Computed values

crystal & symmetry & case & method & remark & result & measured \\
\hline
In$_{2}$GaAlSe$_{6}$ & P$\bar{6}$m2, no. 187 & - & SevenNet-0 (machine-learned potential) & - & VRH shear modulus G 6.04 GPa; Young's modulus (Voigt–Reuss–Hill average) 17.48 GPa; C$_{11}$ 63.15 GPa; C$_{12}$ 62.54 GPa; C$_{13}$ 39.87 GPa; C$_{33}$ 77.45 GPa & - \\
NaFeF$_{3}$ & Cmcm, no. 63 & spin polarization neglected & PBE+U & doubtful: it includes the strain energy of another functional's geometry & energy difference E − E(FM start) 2135 meV per Fe atom & - \\
TiHfO4 & F-43m & on the lattice of GeHfO4 & DFT-LDA & - & calculated energy band gap 4.41 eV & TiHfO4 (orthorhombic, Pbcn): optical gap 3.42 eV (film, as deposited, indirect allowed transition, XPS Hf:Ti 0.48:0.52, optical absorption) \\
SrGa$_{2}$ & P6/mmm, no. 191 & - & DFT (PBE) & - & mean atomic volume 26.2 Å³ per atom & - \\
ScAsSe$_{2}$Te & R3m, no. 160 & - & r2SCAN+rVV10 & - & m$_{h}$* (harmonic average over directions) 0.408 mₑ & - \\
Zr$_{3}$GeO$_{8}$ & I$\bar{4}$2m, no. 121 & under uniaxial strain of +2% in the [110] direction & HSE06@PBE & - & calculated lowest direct band-gap energy E$_{dir}$ 6.069 eV & - \\
GaS & - & isolated sheet & HSE06@PBE & - & calculated lowest direct band-gap energy E$_{dir}$ 3.420 eV & - \\
ReIrCu$_{2}$P$_{6}$ & R$\bar{3}$, no. 148 & at 4 GPa & TPSS & - & density of electronic states g(E) within roughly 0.2 eV on either side of the Fermi level 0.437 states/eV per atom & - \\
LaLuGeI2 & - & sheet & DFT (PBEsol) & doubtful & CBM depth below vacuum 4.33 eV & - \\
TaMo$_{3}$As$_{4}$ & Pmm2, no. 25 & - & DFT (PBE) & - & density of electronic states g(E) within roughly 0.4 eV on either side of the Fermi level 0.508 states/eV per atom & - \\
NaSH & R3m, no. 160 & - & PBE+D3(BJ) & - & structural energy difference relative to the Pbcm form -2.48 meV/atom & - \\
Mg$_{2}$Ag$_{3}$In$_{3}$ & P$\bar{6}$m2, no. 187 & - & PET-OMat-S (machine-learned potential) & - & formation energy -0.10 eV atom⁻¹ & - \\
Sb$_{2}$I$_{2}$F$_{11}$ & C2, no. 5 & - & r2SCAN+D3(BJ) & - & density of electronic states g(E) within roughly 0.4 eV on either side of the Fermi level 0.146 states/eV per atom & - \\
ScAl$_{2}$InO$_{6}$ & R3, no. 146 & - & MACE-MPA-0 (machine-learned potential) & - & bulk modulus K 170 GPa & - \\
Al$_{3}$P$_{2}$As & P3m1, no. 156 & [11$\bar{2}$0]–[1$\bar{1}$00] shear strain: +2.25% & PBE+D3 & - & calculated energy band gap 1.20 eV & - \\
SnSi$_{2}$O$_{6}$ & C222, no. 21 & under biaxial strain of -1.5% in the (100) plane & rigid-ion Morse (force field) & - & strain energy 3.479 meV/atom; average of the two in-plane principal stresses (tension taken as positive) -2.197 GPa & - \\
GaSb & - & under uniaxial strain of -0.75% in the [110] direction & PET-MAD-S 1.6 (machine-learned potential) & - & strain energy 0.445 meV/atom; uniaxial stress (tension positive) -0.616 GPa & - \\
GaAl$_{2}$N$_{3}$ & Cmc2$_{1}$, no. 36 & under biaxial strain of -2.4% in the (001) plane & DFT (PBEsol) & - & wavenumber of the lowest-lying optical phonon at the Brillouin zone centre (negative if imaginary) 132.0 cm-1; mean electronic dielectric constant ε$_{∞}$ 4.896 & - \\
VTe$_{2}$ & - & isolated sheet & DFT (PBEsol) & doubtful & density of electronic states g(E) within roughly 0.2 eV on either side of the Fermi level 0.744 states/eV per atom; maximum site-projected spin moment 0.424 Bohr magnetons & - \\
PtTe & R$\bar{3}$m, no. 166 & under biaxial strain of +1% in the (0001) plane & DFT-LDA & - & mean atomic volume 22.4 Å³ per atom & unstrained PtTe (R-3m): volume 22.65 Å³/atom (diffraction) \\
WSe$_{2}$ & - & isolated sheet & Stillinger-Weber (force field) & - & wavenumber of the lowest-lying optical phonon at the Brillouin zone centre (negative if imaginary) 173.6 cm-1 & - \\
C15 Mg$_{2}$La & - & - & PET-MAD-S 1.6 (machine-learned potential) & - & mean atomic volume 28.0 Å³ per atom & volume 28.49 Å³/atom (295 K, diffraction) \\
Zn$_{2}$FeSi & Fm$\bar{3}$m, no. 225 & - & SevenNet-l3i5 (machine-learned potential) & not the ground state & C$_{11}$ 55.32 GPa; C$_{12}$ 101.6 GPa; C$_{44}$ 35.70 GPa & - \\
Nb$_{2}$AsP & Imm2, no. 44 & uniaxial [001] strain of +1.5%, laterally clamped & DFT (PBE) & - & strain energy 2.877 meV/atom; uniaxial stress (tension positive) 3.398 GPa & - \\